Calculated properties

With HISS, we obtain for C$_{7}$H$_{9}$NO$_{2}$S in P1 a computed band-gap energy of 5.5 eV. Calculations on Sc2Sn in P4/nmm with HSE yield a computed band-gap energy of 0.0 eV. Calculations on O3-NaCoO$_{2}$ in R-3m (ε_[1-100] = -0.5%, uniaxial) with HSE03 yield a computed band-gap energy of 3.7 eV. With GW (G0W0@PBE), we obtain for KH$_{2}$PO$_{3}$Se in Cm a computed band-gap energy of 6.5 eV. Calculations on ordered Hf$_{0.5}$Zr$_{0.5}$Ag$_{4}$ in C2/m (+3.6% uniaxial deformation along [100], cell otherwise fixed) with r2SCAN+SOC yield a computed band-gap energy of 0.0 eV. As measured, unstrained AuSb2 (Pa-3) has a band gap of 0 eV (a metal, no gap). With AM05, we obtain for AuSb$_{2}$ (gold antimonide) in Fm-3m (in the AuAl$_{2}$ lattice) a computed band-gap energy of 0.0 eV. With GGA-PBEsol, we obtain for Ti$_{2}$PdNiSi$_{4}$ (titanium palladium nickel silicide) in Pm (ε_[010] = -2.4%, uniaxial) a computed band-gap energy of 0.0 eV. With TM, we obtain for AlIn$_{2}$N$_{2}$P in P3m1 (shear strain of +3.38% between the [11-20] and [1-100] directions) a computed band-gap energy of 0.0 eV. Calculations on Pb$_{4}$H$_{6}$Cl$_{10}$Si$_{4}$ in P-1 (-3.6% uniaxial deformation along [100], cell otherwise fixed) with r2SCAN+D3(BJ) yield a computed band-gap energy of 2.4 eV. With HSE, we obtain for YAlO$_{3}$ (yttrium aluminum oxide) in Pnma a computed band-gap energy of 7.5 eV. Calculations on ordered LiIn$_{0.5}$Al$_{0.5}$Se$_{0.75}$S$_{1.25}$ in P1 (biaxially strained by -0.5% in the (100) plane) with HSE yield a computed band-gap energy of 3.7 eV. Calculations on Ag$_{2}$ZnBr$_{2}$I$_{2}$ in P1 with GGA-PBEsol yield a computed band-gap energy of 1.8 eV. Calculations on AlGaS$_{2}$Se in Cmc2$_{1}$ with rev-vdW-DF2 yield a computed band-gap energy of 2.1 eV. With HSE06+D3, we obtain for ScBr$_{2}$I in C2/m a computed band-gap energy of 3.7 eV. Calculations on C31H19N3 in Cc (-1.5% biaxial strain in the (001) plane, other dimensions held) with SCC-DFTB+LJ (tight binding) yield a computed band-gap energy of 2.8 eV. Calculations on ordered Hg$_{0.2}$Mg$_{0.8}$Se$_{0.4}$Te$_{0.6}$ in R3m (ε_[11-20] = +1.6%, uniaxial) with PBE0 yield a computed band-gap energy of 2.2 eV.